First-principles data

* monoclinic Ba4Zn2SbAsBi2 (space group Cm): HSE06 calculated smallest direct gap 0.665 eV
* monoclinic NaSr2LaSe4 (space group P2/m): HSE06 calculated smallest direct gap 2.279 eV
* rhombohedral MgZnO2 (space group R3m): LDA calculated smallest direct gap 1.661 eV [expt.: MgZnO2 (alloy, P63mc): band gap 4.5 eV (film)]
* HfMoSi2C4 (space group P3m1): PET-OMat-S (machine-learned potential) bulk modulus 184 GPa
* cubic TiIrHgAl (space group F-43m): PET-OMat-S (machine-learned potential) elastic constant C11 153.3 GPa, elastic constant C12 156.5 GPa, elastic constant C44 44.93 GPa
* Heusler TiPd2In: HSE03 calculated band gap 0.00 eV
* chalcopyrite copper aluminium diselenide, biaxial ε∥ = -1%, (100) plane: r2SCAN lowest optical phonon at the zone centre (negative if imaginary) 62.84 cm⁻¹, mean electronic relative permittivity 6.948, long-wavelength refractive index (mean over directions) 2.636 [expt.: unstrained CuAlSe2 (I-42d): electronic permittivity 6.3 (298 K, from refractive index squared); unstrained CuAlSe2 (chalcopyrite, I-42d): refractive index 2.6]
* chalcopyrite magnesium silicon phosphide, ε_[100] = +2%, uniaxial: r2SCAN lowest optical phonon at the zone centre (negative if imaginary) 134.7 cm⁻¹, mean lattice thermal conductivity at 300 K 24.88 W/(m K), lattice thermal conductivity across the c axis at 300 K 25.48 W/(m K), lattice thermal conductivity along the c axis at 300 K 23.69 W/(m K), mean lattice thermal conductivity at 300 K with a single isotope of each element 25.45 W/(m K)
* orthorhombic Ta2VB4 (space group Immm): PBEsol bulk modulus 297 GPa
* Ag2ZnGa (space group Cmmm): MACE-MPA-0 (machine-learned potential) (remark: without LO-TO splitting) highest zone-center phonon frequency 159 cm⁻¹
* cubic Ru4Al3Ge (space group Im-3m): PBEsol density of states within about 0.4 eV of the Fermi level 0.625 states/eV per atom, shear modulus (Hill average) 117.8 GPa, Young's modulus (Hill average) 302.0 GPa, highest zone-centre vibration of the computed cell 359.3 cm⁻¹, energy of mixing from RuAl and RuGe in the Pm-3m structure -38.41 meV/atom, Poisson's ratio (Hill average) 0.282
* rhombohedral Ra2LaSbO6 (space group R-3): PBEsol volume 16.4 Å³ per atom
* tetragonal Co2PdPt (space group P4/mmm): LDA density of states within about 0.4 eV of the Fermi level 1.321 states/eV per atom, spin polarisation near the Fermi level -65.07 %, largest spin moment on one atom 1.848 μB
* MgS (space group P42/mnm), +2% biaxial strain in the (110) plane: HLE16 calculated band gap 4.84 eV
* cubic AgSn2 (space group Fm-3m): vdW-DF volume 28.6 Å³ per atom
* rhombohedral Li2HfI6 (space group R-3): r2SCAN+rVV10+SOC volume 33.8 Å³ per atom
* tetragonal CaZnSi3 (space group I4mm): HSE06 density of states within about 0.2 eV of the Fermi level 0.241 states/eV per atom
* tetragonal MgFePt2 (space group P4/mmm): r2SCAN lowest optical phonon at the zone centre (negative if imaginary) 78.10 cm⁻¹
* trigonal SrPb2Se3 (space group P-3m1): LDA mean electron effective mass 0.17 electron masses
* fluorite-type strontium chloride, biaxial ε∥ = -1.5%, (001) plane: optB88-vdW volume 27.9 Å³ per atom [expt.: unstrained SrCl2 (Fm-3m): volume 28.30 Å³/atom (diffraction)]
* CrAu4 (space group C2/m), +1.5% biaxial strain in the (001) plane: SevenNet-l3i5 (machine-learned potential) highest zone-centre vibration of the computed cell 139.0 cm⁻¹
* Li3Zr3Pd2PtGa3 (space group Imm2): r2SCAN formation energy -0.76 eV per atom
* trigonal In2AlNP2 (space group P3m1): PBEsol formation energy -0.24 eV per atom
* tetragonal TiGeAs (space group P4/nmm): r2SCAN density of states within about 0.2 eV of the Fermi level 0.366 states/eV per atom, Drude plasma energy (mean over directions) 4.708 eV, Drude plasma energy (in the basal plane) 5.546 eV, Drude plasma energy (along c) 2.233 eV, resistivity times mean free path, ρλ (mean over directions) 14.89 10⁻¹⁶ Ω m², resistivity times mean free path, ρλ (in the basal plane) 10.99 10⁻¹⁶ Ω m²